Calculated properties

| Formula | Symmetry | expt. | Method | Formation energy per atom [eV atom⁻¹] |
|---|---|---|---|---|
| Li2MnTeO6 | P-31c, No. 163 | - | PBE | -1.61 |
| BP4S3I3 | P2_1/m, No. 11 | - | r2SCAN+D4 | -0.16 |
| TiNi2Cu | I4/mmm, No. 139 | - | r2SCAN | -0.34 |
| Ti2O2N | Pnma, No. 62 | - | PBE | -2.32 |
| Cu3Cl4 | P-43m, No. 215 | - | r2SCAN | -0.69 |
| Ac2Cu2O5 | P4/mbm | - | r2SCAN | -2.39 |
| LaNiC2 | I4_1md, No. 109 | - | r2SCAN | -0.22 |
| RbBF4 | I41/amd | RbBF4 (Pnma): formation enthalpy = -1880 kJ/mol, or -3.247 eV/atom (298.15 K, National Bureau of Standards critical evaluation of thermochemical measurements) | r2SCAN | -3.25 |
| Ni3Os2Si2O12 | C2/m, No. 12 | - | PBE | -1.26 |
| Cs2BaGe4 | P-4m2, No. 115 | - | r2SCAN+rVV10 | -0.28 |
| SrHg(SeO3)2 | P2_1/c, No. 14 | - | r2SCAN | -1.34 |
| La2ZrO2N2 | I4/mmm, No. 139 | - | r2SCAN | -2.56 |